PBE predicts that a sheet of NiO (+1.6% uniaxial strain in its plane, at right angles to a shortest lattice vector, other dimensions held) has an electronic density of states near the Fermi level (within about 0.2 eV) of 0.643 states/eV per atom, a spin polarization near EF of -46.44 %, a maximum atom-resolved spin moment of 0.982 μB, an E_strain of 3.145 meV atom⁻¹ and a 2D uniaxial stress σ (positive in tension) of 1.970 N/m.

PBE+U predicts that TaVS₅ (I4mm, No. 107) has an electronic density of states near the Fermi level (within about 0.2 eV) of 0.554 states/eV per atom.

LDA gives In2Ga3P2As3 (Imm2) (at 1 GPa) a calculated band gap of 0.32 eV.

PBEsol gives a sheet of BiSb5Se3Te6 (-1.5% uniaxial strain along a shortest lattice vector) a valence band maximum below the vacuum level of 4.95 eV.

HSE06@PBE gives Na2NbBiO6 (R-3) a calculated band gap of 2.72 eV.

GFN1-xTB (tight binding) gives SnGe3 (P-3m1) (+4.5% biaxial strain in the (0001) plane, other dimensions held) (remark: without LO-TO splitting) a highest phonon wavenumber at q = 0 (without LO–TO splitting) of 220 cm-1.

SevenNet-l3i5 (machine-learned potential) gives Ta3Mo3N4 (P4mm) (+2.25% shear strain between [110] and [001]) an E_strain of 1.230 meV atom⁻¹ and a τ of 1.871 GPa.

MACE-MPA-0 (machine-learned potential) predicts that ordered Hf₀.₂₅Ti₀.₇₅O₂ (Cm, No. 8) (at a pressure of 20 GPa) has a volume of 11.3 Å3/atom.

PBEsol predicts that Hf5NbN6 (P2/m) has a D_calc of 13.22 g/cm3, a ⟨dNN⟩ of 2.221 Å, a unit cell dimension a of 5.492 Å, a unit cell dimension b of 3.162 Å, a c of 7.736 Å and a β angle of the conventional unit cell of 90.05 °.

PBEsol predicts that NbAl₅ (P6₃22, No. 182) has a volume of 16.0 Å3/atom.

PBE predicts that YSi₂NbO₈ (I4̄, No. 82) (+1.5% (100) biaxial strain, out-of-plane dimension fixed) has a harmonic mean of the directional hole effective masses of 1.530 m₀.

PBEsol gives GaAl5N6 (Pm) an isotropic aggregate VS of 5.578 km/s and a Debye temperature from elastic constants of 839.1 K.

PBEsol predicts that Ga₂AlSb₃ (I4̄m2, No. 119) (-3% (001) biaxial strain) (remark: without LO-TO splitting) has a highest phonon wavenumber at q = 0 (without LO–TO splitting) of 344 cm-1.

SevenNet-l3i5 (machine-learned potential) gives PbTaCSn (P3m1, No. 156) (remark: without LO-TO splitting) a highest phonon wavenumber at q = 0 (without LO–TO splitting) of 642 cm-1.

PET-OMAD-S (machine-learned potential) predicts that HfSiC₂ (P6₃mc, No. 186) (+1% (0001) biaxial strain) has an E_strain of 2.472 meV atom⁻¹ and an average in-plane stress (tensile positive) of 2.987 GPa.

GFN1-xTB (tight binding) predicts that In₄P₂AsSb (Pmm2, No. 25) has a volume of 28.6 Å3/atom.

SevenNet-l3i5 (machine-learned potential) predicts that LiIr₂Tl (P6₃/mmc, No. 194) has a lowest zone-centre optic mode frequency (negative when imaginary) of 24.58 cm-1.

LDA predicts that h-BN (P63/mmc) has a calculated smallest valence-to-conduction band gap at the same k-point of 3.181 eV. Experiment gives BN (hexagonal (layered), P63/mmc) a smallest direct gap of 6.42 eV (film, 300 K, photocurrent excitation spectroscopy).

vdW-DF-C09 predicts that Zr₄WC₅ (R3̄m, No. 166) (-1% (0001) biaxial strain) has a volume of 12.1 Å3/atom.

r2SCAN gives ZrTaNb₄N₆ (C2/m, No. 12) (-1% (100) biaxial strain) a longest Zr–neighbour distance in the first coordination sphere of 2.253 Å and a strain perpendicular to the (100) plane of 1.041 %.

SevenNet-0 (machine-learned potential) gives Mg₂HgSn₂S₅ (I4/mmm, No. 139) a ΔHf of -0.69 eV per atom.

RPBE gives YScN₂ (P4/mmm, No. 123) a C44 of 138.2 GPa.

HSE06 gives PbSnS₂ (R3̄m, No. 166) a calculated smallest valence-to-conduction band gap at the same k-point of 0.387 eV.

PBE predicts that Ca₂SbPO₆ (Fm3̄m, No. 225) has a calculated band gap of 2.05 eV.